Computed values

Crystal; Symmetry; Theory; Result; experiment
FeCs2F5; P4/mmm; DFT-HSE06; largest spin moment on one atom 4.230 μB; -
Sn; P6/mmm; DFT-r2SCAN; computed band gap 0.0 eV; Sn (Fd-3m): band gap = 0 eV (at an unstated temperature)
AlZn7Ca2; P-4m2; DFT-HSE06; volume 19 Å³ per atom; -
Al2NiCo; Fm-3m; DFT-r2SCAN; "density of states within about 0.2 eV of the Fermi level 0.217 states/eV per atom; spin polarisation near the Fermi level 38.53 %; largest spin moment on one atom 1.103 μB"; -